First-principles data

| Compound | Space group | Case | Method | Remark | Result | expt. |
|---|---|---|---|---|---|---|
| antifluorite Mg2Ge | Fm-3m | Sn substituting for Ge, 1 in 8 | BLYP | - | computed largest energy gap near the Fermi level 0.306 eV; computed gap between the highest occupied and lowest unoccupied levels 0.306 eV | undoped Mg2Ge (Fm-3m): band gap = 0.54 eV (polycrystal) |
| Bi4SeTe5 | - | neutral Te vacancy (site 1 of 3) in a sheet, 20-atom cell | HSE06+D3(BJ) | - | computed largest energy gap near the Fermi level 0.770 eV; computed gap between the highest occupied and lowest unoccupied levels 0.770 eV | - |
| Sn4S5Se2Te | Cm | neutral sulfur vacancy (site 3 of 4), calculated in a cell of 24 atoms | PBE0@PBE | - | computed largest energy gap near the Fermi level 1.511 eV; computed gap between the highest occupied and lowest unoccupied levels 1.511 eV | - |
| M'-YTaO4 | P2/c | Lu substituting for Y, 1 in 4 | PBE0@PBE | - | computed largest energy gap near the Fermi level 6.763 eV; computed gap between the highest occupied and lowest unoccupied levels 6.763 eV | YTaO4 (P2/c): optical gap = 5.1 eV (at an unstated temperature, from absorption and luminescence, on a powder) |
| InGaO3 | R32 | H substituting for O (2-fold site), 16.7% H | r2SCAN+rVV10 | - | computed largest energy gap near the Fermi level 2.671 eV; computed gap between the highest occupied and lowest unoccupied levels 0.000 eV | undoped InGaO3 (β-Ga2O3 type, C2/m): band gap = 3.3 eV (approximate) |
| defect chalcopyrite mercury selenogallate | - | bromine replacing selenium, substituted fraction x = 1/20 | DFT (r2SCAN) | - | computed largest energy gap near the Fermi level 1.363 eV; computed gap between the highest occupied and lowest unoccupied levels 0.000 eV | undoped HgGa2Se4 (defect chalcopyrite, I-4): band gap = 1.95 eV (298 K) |
| MgCdHgZnTe4 | I-4 | neutral Cd-on-Mg antisite, 32-atom cell | hybrid DFT (HSE06) | - | computed largest energy gap near the Fermi level 1.635 eV; computed gap between the highest occupied and lowest unoccupied levels 1.635 eV | - |
| SnSi4C5 | I-4m2 | neutral tin self-interstitial, calculated in a cell of 50 atoms | GFN1-xTB (tight binding) | doubtful | computed largest energy gap near the Fermi level 0.390 eV | - |
| Zn2SSe | R3m | neutral sulfur on the selenium site, calculated in a cell of 28 atoms | HSE06@PBE | - | computed largest energy gap near the Fermi level 2.671 eV; computed gap between the highest occupied and lowest unoccupied levels 2.671 eV | - |
| Li2GaAlO4 | C2221 | silver replacing lithium (site 1 of 2), substituted fraction x = 1/8 | HSEsol | - | computed largest energy gap near the Fermi level 4.036 eV; computed gap between the highest occupied and lowest unoccupied levels 4.036 eV | - |
| stishovite (silicon(IV) oxide) | P42/mnm | antimony replacing silicon, substituted fraction x = 1/8 | PBEsol+D3 | - | computed largest energy gap near the Fermi level 1.825 eV; computed gap between the highest occupied and lowest unoccupied levels 0.000 eV | undoped SiO2 (P42/mnm): optical gap = 8.75 eV (single crystal, 290 K, optical absorption threshold) |
| Zn4SSeTe2 | Cm | neutral O interstitial, 32-atom cell | HSE06@PBE | - | computed largest energy gap near the Fermi level 1.783 eV; computed gap between the highest occupied and lowest unoccupied levels 1.783 eV | - |
| CsAgO | I4/mmm | Cl substituting for O, 1 in 12 | PBE+D3(BJ) | - | computed largest energy gap near the Fermi level 1.439 eV; computed gap between the highest occupied and lowest unoccupied levels 0.000 eV | - |
| Ge2Si3 | P-1 | arsenic replacing germanium (next to 2 Ge and 2 Si), substituted fraction x = 1/16 | DFT (PBEsol) | doubtful: the k-points may have missed a band edge, or a crossing of bands | computed largest energy gap near the Fermi level 0.437 eV | - |
| In2ScGaO6 | R3 | - | HSE06+D3(BJ) | - | computed largest energy gap near the Fermi level 4.039 eV; computed gap between the highest occupied and lowest unoccupied levels 4.039 eV | - |
| InGaAl2O6 | Cm | - | PBE0@PBE | - | computed largest energy gap near the Fermi level 4.623 eV; computed gap between the highest occupied and lowest unoccupied levels 4.623 eV | - |
| magnesium telluride | I4/mmm | at a (001) biaxial strain of +1.5% | DFT (r2SCAN) | - | computed largest energy gap near the Fermi level 0.835 eV; computed gap between the highest occupied and lowest unoccupied levels 0.835 eV | unstrained MgTe (phase not stated): band gap = 3.49 eV |
| Al4Ga3P5As2 | R3m | lead replacing aluminum (site 4 of 4), 8.33% Pb doping | DFT (PBEsol) | - | computed largest energy gap near the Fermi level 0.264 eV; computed gap between the highest occupied and lowest unoccupied levels 0.000 eV | - |
| calcium metavanadate | C2/m | - | hybrid DFT (HSE06) | - | computed largest energy gap near the Fermi level 4.317 eV; computed gap between the highest occupied and lowest unoccupied levels 4.317 eV | - |
| WMoS4 | Pmma | neutral copper interstitial, calculated in a cell of 24 atoms | r2SCAN+D3(BJ) | - | computed largest energy gap near the Fermi level 0.669 eV; computed gap between the highest occupied and lowest unoccupied levels 0.000 eV | undoped WMoS4 (alloy, P63/mmc): band gap = 1.4 eV (photoluminescence at ambient conditions) |
| BaCaGa4O8 | Imm2 | chlorine replacing oxygen (site 1 of 3), 6.25% Cl doping | mBJ | - | computed largest energy gap near the Fermi level 4.743 eV; computed gap between the highest occupied and lowest unoccupied levels 0.000 eV | - |
| gallium monosulfide | R-3m | zinc replacing gallium, substituted fraction x = 1/14 | PBE+D3(BJ) | - | computed largest energy gap near the Fermi level 1.188 eV; computed gap between the highest occupied and lowest unoccupied levels 0.000 eV | GaS (3-layer polytype, R-3m): band gap = 2.55 eV (film, room-temperature photoluminescence) |
| InGaSb2 | P1 | arsenic replacing antimony (next to 2 Ga and 2 In), substituted fraction x = 1/18 | r2SCANh | - | computed largest energy gap near the Fermi level 0.715 eV; computed gap between the highest occupied and lowest unoccupied levels 0.715 eV | undoped Ga0.5In0.5Sb (alloy, F-43m): band gap = 0.43 eV |
| Sc3AlN4 | C2/m | neutral aluminum on the scandium site (site 2 of 2), calculated in a cell of 32 atoms | PBE0 | - | computed largest energy gap near the Fermi level 2.260 eV; computed gap between the highest occupied and lowest unoccupied levels 2.260 eV | - |
| BaAlSiH | P3m1 | tin replacing aluminum, ε_biaxial = +0.5%, strain plane (0001) in the ordered-cell basis, doping level 1/9 | WC | - | computed largest energy gap near the Fermi level 0.491 eV; computed gap between the highest occupied and lowest unoccupied levels 0.000 eV | - |
| epsilon-gallium monotelluride | - | - | DFT-LDA | - | computed largest energy gap near the Fermi level 0.328 eV; computed gap between the highest occupied and lowest unoccupied levels 0.328 eV | GaTe (monoclinic layered, C2/m): band gap = 1.66 eV (photoluminescence) |
| WMoS2Te2 | P3m1 | - | hybrid DFT (HSE06) | - | computed largest energy gap near the Fermi level 0.858 eV; computed gap between the highest occupied and lowest unoccupied levels 0.858 eV | - |
| lead zirconate titanate 50/50 | P4mm | fluorine replacing oxygen (next to 1 Zr), substituted fraction x = 1/24 | r2SCAN0 | doubtful | computed largest energy gap near the Fermi level 2.474 eV; net spin magnetisation per cell 1 μ_B; largest local magnetic moment (spin contribution) 0.572 μ_B | - |
| akdalaite (HAl5O8) | - | - | DFT (r2SCAN) | - | computed largest energy gap near the Fermi level 5.930 eV; computed gap between the highest occupied and lowest unoccupied levels 5.930 eV | - |
| LaYTa2O8 | C2 | neutral copper interstitial, calculated in a cell of 24 atoms | HSEsol | - | computed largest energy gap near the Fermi level 2.768 eV; computed gap between the highest occupied and lowest unoccupied levels 0.721 eV; net spin magnetisation per cell 0.999 μ_B; largest local magnetic moment (spin contribution) 0.158 μ_B | - |
| Cd4Se3S | P-43m | - | HSE06@PBE | - | computed largest energy gap near the Fermi level 1.363 eV; computed gap between the highest occupied and lowest unoccupied levels 1.363 eV | - |
| ZnNi3O4 | R-3m | - | PBEsol+U | - | computed largest energy gap near the Fermi level 2.111 eV; computed gap between the highest occupied and lowest unoccupied levels 2.111 eV | - |